Within HSE06, CsZn4AsP2 [P4/mmm] is found to have a calculated minimum direct energy gap of 0.94 eV.
Within r2SCAN, HfMn2Pt3Sb3 [Imm2] is found to have a density of 11.01 g/cm³, an energy above the lowest-energy combination of other phases of -14 meV per atom, a cohesive energy of 4.92 eV per atom and a Fermi-level density of states of 0.18 per eV per atom.
Within r²SCAN+rVV10, sodium gadolinium bromide (Na3GdBr6) [P21/c] is found to have a density of 4.05 g/cm³ and a cohesive energy of 3.57 eV per atom.
Within r²SCAN+rVV10, TaMnAs2F [Ima2] is found to have a net magnetic moment μ of 0.00 μB/atom.
strontium gold tin sulfide (SrAu2SnS4) [I222] was studied in HSE06, where its calculated minimum direct energy gap equals 1.86 eV.
sodium palladium arsenide (Na2PdAs2) [P21/c] was studied in r2SCAN, where its net magnetic moment μ equals 0.00 μB/atom.
Within r2SCAN, MnH2 [Fm-3m] is found to have a largest atomic magnetic moment of 2.64 Bohr magnetons, a net magnetization of 1.88 T, an unsigned degree of spin polarisation at E_F of 92 % and a FM stabilisation energy against the most favourable competing order of 108 meV per magnetic atom.
ZnHfTeO6 [P321] was studied in r²SCANh, where its calculated bandgap energy equals 4.39 eV.
gammas-Li2FeSiO4 was studied in r²SCAN+U, where its calculated minimum direct energy gap equals 3.01 eV.
Within PBE, Y3Sc3RuPd2 intermetallic [P-62m] is found to have a density of 5.81 g/cm³, a cohesive energy of 4.92 eV per atom and a Fermi-level density of states of 1.48 per eV per atom.
NiCu2Al5 intermetallic [R3m] was studied in r2SCAN, where its cell volume per atom equals 14.7 Å^3/atom.
Within r²SCAN+rVV10, manganese fluoride (MnF3) [C2/c] is found to have a largest atomic magnetic moment of 3.27 Bohr magnetons, a net magnetization of 0.96 T and a FM stabilisation energy against the most favourable competing order of 7 meV per magnetic atom. In the lab, it shows an ordered moment of 4 μB (monoclinic, for Mn, 4.2 K).
Within r2SCAN, potassium silver fluoride (K2Ag2F9) [C2/m] is found to have a heat of formation of -1.73 eV per atom.
SbAsO3 [P21/c] was studied in r²SCAN+D3, where its density equals 4.76 g/cm³ and its energy above the lowest-energy combination of other phases equals 40 meV per atom.
copper nickel oxide (CuNiO2) [Cmcm] was studied in r2SCAN, where its cell volume per atom equals 9.6 Å^3/atom.
titanium rhenium boride (TiReB) [Cmcm] was studied in PBE, where its density equals 11.46 g/cm³, its energy above the lowest-energy combination of other phases equals 9 meV per atom, its cohesive energy equals 7.16 eV per atom and its Fermi-level density of states equals 0.32 per eV per atom.
CsAuHg [Imm2] was studied in PBE, where its calculated bandgap energy equals 0.22 eV.
Within r²SCAN+U fit to orders, Monte Carlo, cobalt fluoride (CoF3) [C2/c] is found to have a T_N (fit to magnetic configurations) of 372 K. Measurements on CoF3 (R-3c) find a Néel temperature of 460 K.
TiIn intermetallic [P4/mmm] was studied in r2SCAN, where its shear modulus of elasticity equals 64 GPa and its elastic modulus (E) equals 160 GPa.
Within r2SCAN, ZnSO4 [P-1] is found to have a cell volume per atom of 21.3 Å^3/atom. In the lab, ZnSO4 (Pnma) shows a volume of 11.55 Å³/atom (diffraction).
Within PBE, Mn2NiAl intermetallic [Pmma] is found to have a cell volume per atom of 11.9 Å^3/atom.
Sr2MnAs2 [Ibam] was studied in r2SCAN, where its largest atomic magnetic moment equals 3.99 Bohr magnetons, its net magnetization equals 0.00 T and its FM stabilisation energy against the most favourable competing order equals -216 meV per magnetic atom.
Within HSE06, HgIBr [P21] is found to have a calculated minimum direct energy gap of 3.03 eV. When HgIBr (alloy, Cmc21) is measured, the band gap is 2.7 eV (approximate absorption edge from UV-vis diffuse reflectance).
Nb5Fe9Be2Ga2 intermetallic [P-6m2] was studied in r2SCAN, where its density equals 7.94 g/cm³, its energy above the lowest-energy combination of other phases equals 49 meV per atom, its cohesive energy equals 4.98 eV per atom and its Fermi-level density of states equals 0.71 per eV per atom.
manganese zinc arsenide (MnZnAs) [P4/nmm] was studied in r2SCAN, where its heat of formation equals -0.24 eV per atom.
Within r2SCAN, K3PrS3 [R3c] is found to have a cell volume per atom of 27.9 Å^3/atom.
cesium lanthanum antimonide (Cs3LaSb2) [Ibam] was studied in r²SCAN+rVV10, where its cell volume per atom equals 52.0 Å^3/atom.
elpasolite Cs2NaScBr6 was studied in PBE, where its net magnetic moment μ equals 0.00 μB/atom.
niobium ruthenium boride (NbRu3B) [Pm-3m] was studied in r2SCAN, where its shear modulus of elasticity equals 181.1 GPa and its elastic modulus (E) equals 448 GPa.
Within HSE06, Cs2ZrO3 [Cmcm] is found to have a calculated minimum direct energy gap of 5.42 eV.
CrU2N3 [Immm] was studied in PBE, where its density equals 12.59 g/cm³, its energy above the lowest-energy combination of other phases equals -25 meV per atom, its cohesive energy equals 6.57 eV per atom and its Fermi-level density of states equals 1.00 per eV per atom.
CsCoCl3 [Pm-3m] (element: Co) was studied in PBEsol+U+V (U and V by linear response), where its maximum local magnetic moment (PBEsol+U+V) equals 2.69 Bohr magnetons.